First-principles data

## intermetallic Mn$_{3}$Fe in Pm$\bar{3}$m, #221
DFT-r2SCAN results
Θ$_{D}$ (elastic): 628.9 K

## KHS in P2$_{1}$/m, #11
DFT-HSE06 results
computed electronic band gap: 4.42 eV

## delafossite AgAlO2 in R-3m
PET-OMat-S+D3(BJ) (machine-learned potential) results
cell volume per atom: 11.1 A^3/atom
expt.: AgAlO2 (P63/mmc): volume = 11.09 Å³/atom (diffraction)

## SrAu5 in P6/mmm
BEEF-vdW results
E$_{form}$: -0.44 eV/atom

## lutetium iridium fluoride (LuIrF$_{6}$) in R$\bar{3}$, #148
DFT-PBEsol results
cell volume per atom: 15.6 A^3/atom

## Zn6S5Se in C222
M06-HF results
computed smallest valence-to-conduction band gap at the same k-point: 8.213 eV

## intermetallic NaSrZnBi in F$\bar{4}$3m, #216
vdW-DF2 results
computed smallest valence-to-conduction band gap at the same k-point: 0.498 eV

## beta-HfMo$_{2}$O$_{8}$ in C2/c, #15, (001) biaxial strain, ε = +1%
DFT-PBEsol results
computed electronic band gap: 2.93 eV

## KB3S5 in P1, +2.4% uniaxial strain along [010]
DFT-HSE06 results
lowest zone-centre optic mode frequency (negative when imaginary): 60.38 cm^-1

## CuAu-I-type MnPd
DFT (LDA) results
total magnetic moment per atom: 0.00 μ_B/atom

## BaHgAsH in P4/nmm, #129
PET-MAD-S 1.6 (machine-learned potential) results
cell volume per atom: 23.2 A^3/atom

## tetragonal SrC$_{2}$ in I4/mmm, #139, (110) biaxial strain, ε = +2.4%
DFT-PBEsol results
lowest zone-centre optic mode frequency (negative when imaginary): 167.4 cm^-1